First-principles data

R-manganese(IV) oxide
functional: PBE+U
maximum site-projected spin moment: 2.877 Bohr magnetons
experiment: MnO2 (rutile, P42/mnm): ordered moment = 2.34 μB (for Mn, neutron scattering)

SnSi5C6 (P3m1), at 15 GPa
functional: DFT (PBEsol)
dilatation ΔV/V: -6.338 %

Ta2W3Ge2Si8 (Fmm2)
functional: DFT (PBEsol)
density of states within about 0.4 eV of the Fermi energy: 0.255 states/eV per atom

CaH2O2 (P-3m1), -1.5% biaxial strain in the (0001) plane
functional: PBE+D3(BJ)
lowest optical-branch frequency at the BZ center (negative for an imaginary mode): 256.6 1/cm
average ε∞: 2.753
orientationally averaged refractive index in the long-wavelength limit: 1.659
double refraction (ne − no): -0.058
experiment: unstrained CaH2O2 (P-3m1): refractive index = 1.574 (at 589 nm); unstrained CaH2O2 (portlandite, P-3m1): size of the birefringence = 0.029 (optically negative)

Al4Co2MoW (No. 25), (001) plane strained biaxially by +1%, remaining dimensions unchanged
functional: vdW-DF-cx
remark: not the ground state
magnetic moment per atom: 0.11 Bohr magnetons per atom

wurtzite mercury(II) selenide (No. 186), in the unit cell of CdSe
functional: PBE+D3(BJ)
remark: doubtful
isotropic shear modulus μ (Hill approximation): 9.07 GPa
Young's modulus (Voigt–Reuss–Hill average): 25.83 GPa
elastic stiffness coefficient c11: 68.51 GPa
elastic stiffness coefficient c12: 55.64 GPa
elastic stiffness coefficient c13: 44.34 GPa
elastic stiffness coefficient c33: 84.32 GPa
experiment: unstrained HgSe (F-43m): shear modulus = 14.8 GPa (isotropic average of measured elastic constants)

fluorite calcium difluoride, biaxially strained by +1% in the (001) plane
functional: DFT (PBE)
static relative permittivity: 8.9
experiment: unstrained CaF2 (Fm-3m): static permittivity = 6.64 (303 K)

Hg4PbSeTe4 (No. 160)
functional: DFT (r2SCAN)
formation energy: -0.20 eV/atom